DFT results

[r²SCAN] Sn₂Pt₉Ge in No. 123: cell volume per atom = 15.9 A^3/atom
[r²SCAN+U] PuAcCs₂O₆ in No. 225: cell volume per atom = 18.6 A^3/atom
[r²SCAN+rVV10] C₁₀H₁₀Br₂Cl₄CoN₂ in No. 2: cell volume per atom = 13.9 A^3/atom
[r²SCAN] Er3CoSi3 in C2/m: cell volume per atom = 19.0 A^3/atom
[r²SCAN] Nb3O2Cl5 in Pnnm: cell volume per atom = 20.0 A^3/atom; vs experiment: volume 19.56 Å³/atom (diffraction)
[r²SCAN+rVV10] MgTe in Fm-3m: cell volume per atom = 26.0 A^3/atom; vs experiment: MgTe (P63mc): volume 33.00 Å³/atom (diffraction)
[r²SCAN] Ra3HgTa2O9 in P-3m1: cell volume per atom = 15.3 A^3/atom
[r²SCAN+rVV10] Sn₄BiSe₅ in No. 79: cell volume per atom = 27.4 A^3/atom